First-principles data

ThCr2Si2-type Co$_2$SrSi$_2$, biaxially strained by -0.5% in the (001) plane | r²SCAN (remark: without LO-TO splitting) | ω$_{max}$(Γ): 407 cm-1
cubic Al$_3$Ir (Pm-3n, no. 223) | PBEsol | E$_f$: -0.60 eV per atom
hcp Pb (P63/mmc), started as hcp | PET-OMAD-S (machine-learned potential) | V/N: 30.0 Å³/atom [measured: volume = 29.31 Å³/atom (diffraction)]
monoclinic Hf$_3$Te$_2$SeH$_3$I$_3$ (Cm, no. 8) | r2SCAN+D3(BJ) | V/N: 22.1 Å³/atom
tetragonal ordered ZnSn$_{0.5}$Si$_{0.5}$As$_2$ (I-42m, no. 121) | r²SCAN | V/N: 23.2 Å³/atom
tetragonal AlYO$_2$S (P4mm, no. 99) | PBEsol | static dielectric constant κ: 10.7
monoclinic LuY$_3$B$_4$ (Cm, no. 8), biaxially strained by +0.8% in the (001) plane | PBEsol | mean density of states in a window of roughly ±0.2 eV centred on E$_F$: 0.642 states/eV per atom | strain-induced change in total energy: 1.481 meV atom⁻¹ | average in-plane stress (σ$_{xx}$ + σ$_{yy}$)/2 (tensile > 0): 1.611 GPa
tetragonal GaCu$_2$Ti (P4/mmm, no. 123) | PBEsol (remark: without LO-TO splitting) | ω$_{max}$(Γ): 281 cm-1